DFT results

CaLaZnIn, (110) film, slab thickness of about 8 Å / HSE06 / density of states within about 0.2 eV of the Fermi level 0.427 states/eV per atom
(111) Ir₃Rh surface (Pm3̄m), thickness t = 17.6 Å / PBEsol (remark: doubtful) / density of states within about 0.2 eV of the Fermi level 1.067 states/eV per atom
LaRhNiSnAs (P4/nmm), (100) surface, 12.8 Å film / PBEsol / density of states within about 0.2 eV of the Fermi level 0.684 states/eV per atom
TiPtAu, (001) film, approximately 8 Å thick, indexed in the ordered unit cell, with Cu on the outermost Au sites / BEEF-vdW / density of states within about 0.2 eV of the Fermi level 1.061 states/eV per atom
TiMo₃ (Immm) / BEEF-vdW / density of states within about 0.2 eV of the Fermi level 0.664 states/eV per atom / mean Fermi velocity 5.006 10⁵ m/s
NbCo₃, (0001) film, slab thickness of about 14 Å / PBEsol / density of states within about 0.2 eV of the Fermi level 1.036 states/eV per atom / spin polarisation near the Fermi level -25.28 % / largest spin moment on one atom 1.075 μB
Si₂Te (Cmcm), sheet, 1 monolayer / LDA / density of states within about 0.2 eV of the Fermi level 0.139 states/eV per atom
(100) Mg₂LaPt₂ surface (I4/mmm), thickness t = 10.2 Å / r2SCAN+SOC (remark: doubtful) / density of states within about 0.2 eV of the Fermi level 0.368 states/eV per atom
Mn2PtPd (Pmmm) / PBEsol+SOC (remark: not the ground state) / density of states within about 0.2 eV of the Fermi level 0.486 states/eV per atom / largest spin moment on one atom 3.810 μB / largest orbital moment on one atom, in size 0.067 μB; vs expt.: Mn2PtPd (L1_0 (CuAu-I type), Pt/Pd disordered, P4/mmm): ordered moment = 4.093 μB (for Mn, 296 K, neutron powder diffraction)
Ni₂Si (dinickel silicide), (100) film, ca. 8 Å thick, outermost nickel exchanged for palladium / HISS / density of states within about 0.2 eV of the Fermi level 0.210 states/eV per atom
YB4 (P4/mbm), (101) surface, 6.9 Å film / TM / density of states within about 0.2 eV of the Fermi level 0.180 states/eV per atom
(100) RhCo₂ surface (P4/nmm), thickness t = 5.2 Å / r2SCAN / density of states within about 0.2 eV of the Fermi level 1.062 states/eV per atom / spin polarisation near the Fermi level -47.23 % / largest spin moment on one atom 2.088 μB